LiTiO(AsO4) [Pnma] by DFT-r2SCAN (remark: without LO-TO splitting) -> highest Γ-point phonon frequency 973 1/cm
orthorhombic yttrium hafnium sulfide (Y2HfS5) [Pnma] by DFT-r2SCAN (remark: without LO-TO splitting) -> highest Γ-point phonon frequency 365 1/cm
NiPdO3 [R-3] by r2SCAN+U (remark: without LO-TO splitting) -> highest Γ-point phonon frequency 616 1/cm
orthorhombic scandium tantalum cobalt antimonide (ScTaCo2Sb2) [Pmn2_1] by DFT-r2SCAN (remark: without LO-TO splitting) -> highest Γ-point phonon frequency 290 1/cm
tetragonal CoPt8 intermetallic [I4/mmm] by DFT-r2SCAN (remark: without LO-TO splitting) -> highest Γ-point phonon frequency 188 1/cm
Ir2Al9 [P21/c] by DFT-r2SCAN (remark: without LO-TO splitting) -> highest Γ-point phonon frequency 466 1/cm
tetragonal Ba3Cl2Dy2O5 [I4/mmm] by DFT-r2SCAN (remark: has imaginary modes; without LO-TO splitting) -> highest Γ-point phonon frequency 692 1/cm
orthorhombic LuNiAl2 intermetallic [Cmcm] by DFT-r2SCAN (remark: without LO-TO splitting) -> highest Γ-point phonon frequency 371 1/cm
monoclinic InPS2Se2 [C2] by r2SCAN+rVV10 (remark: without LO-TO splitting) -> highest Γ-point phonon frequency 541 1/cm
beta-SeTi2 by DFT-r2SCAN (remark: without LO-TO splitting) -> highest Γ-point phonon frequency 327 1/cm
monoclinic Bi2F4O [C2/c] by r2SCAN+rVV10 (remark: without LO-TO splitting) -> highest Γ-point phonon frequency 530 1/cm
rhombohedral barium iridium fluoride (BaIrF6) [R-3] by DFT-r2SCAN (remark: without LO-TO splitting) -> highest Γ-point phonon frequency 616 1/cm
orthorhombic AgCNS by DFT-r2SCAN (remark: without LO-TO splitting) -> highest Γ-point phonon frequency 2176 1/cm; vs measured: AgCNS (C2/c): highest zone-centre phonon = 2150 cm⁻¹ (powder, Raman)
monoclinic barium zirconium vanadium oxide (Ba3Zr2VO9) [C2/m] by r2SCAN+U (remark: without LO-TO splitting) -> highest Γ-point phonon frequency 784 1/cm
EuTmCuS3 [Cmcm] by PBEsol+U (remark: without LO-TO splitting) -> highest Γ-point phonon frequency 308 1/cm
orthorhombic BaCuS2SeY [Cmcm] by DFT-r2SCAN (remark: without LO-TO splitting) -> highest Γ-point phonon frequency 277 1/cm
cubic holmium nickel antimonide (HoNiSb) [F-43m] by DFT-r2SCAN (remark: without LO-TO splitting) -> highest Γ-point phonon frequency 177 1/cm
ZnCoIrO6 [P-31c] by r2SCAN+U (remark: without LO-TO splitting) -> highest Γ-point phonon frequency 716 1/cm
Cu2NiO3 [Pmmn] by r2SCAN+U (remark: without LO-TO splitting) -> highest Γ-point phonon frequency 563 1/cm
rhombohedral calcium rhodium oxide (Ca4RhO6) [R-3c] by DFT-r2SCAN (remark: without LO-TO splitting) -> highest Γ-point phonon frequency 617 1/cm
SmMnO3 [Pnma] by r2SCAN+U (remark: without LO-TO splitting) -> highest Γ-point phonon frequency 616 1/cm; vs measured: highest zone-centre phonon = 606.6 cm⁻¹ (polarized micro-Raman at room temperature)
monoclinic barium strontium tantalum nitride (BaSrTaN3) [C2/c] by DFT-r2SCAN (remark: has imaginary modes; without LO-TO splitting) -> highest Γ-point phonon frequency 774 1/cm
monoclinic Ag2BaS2Se2Si [C2] by r2SCAN+rVV10 (remark: without LO-TO splitting) -> highest Γ-point phonon frequency 518 1/cm
tetragonal Br4Cs2I2Pd [I4/mmm] by r2SCAN+rVV10 (remark: without LO-TO splitting) -> highest Γ-point phonon frequency 254 1/cm
Li2BaMnV2O8 [P-3] by r2SCAN+U (remark: without LO-TO splitting) -> highest Γ-point phonon frequency 881 1/cm
chalcopyrite AgGaSe2 [I-42d] by DFT-r2SCAN (remark: without LO-TO splitting) -> highest Γ-point phonon frequency 240 1/cm; vs measured: highest zone-centre phonon = 254.8 cm⁻¹ (Raman scattering)
rhombohedral LiO8 [R-3m] by r2SCAN+rVV10 (remark: without LO-TO splitting) -> highest Γ-point phonon frequency 1575 1/cm
rhombohedral cobalt ruthenium fluoride (CoRuF6) [R-3] by r2SCAN+U (remark: without LO-TO splitting) -> highest Γ-point phonon frequency 614 1/cm
monoclinic Al(OH)2At·2H2O [C2/c] by r2SCAN+rVV10 (remark: without LO-TO splitting) -> highest Γ-point phonon frequency 3726 1/cm
K2Li4UO6 [P-3m1] by DFT-r2SCAN (remark: has imaginary modes; without LO-TO splitting) -> highest Γ-point phonon frequency 739 1/cm
Sr5Cr2N6 [C2/c] by DFT-r2SCAN (remark: without LO-TO splitting) -> highest Γ-point phonon frequency 739 1/cm
NiF3 [R-3] by PBEsol+U (remark: without LO-TO splitting) -> highest Γ-point phonon frequency 605 1/cm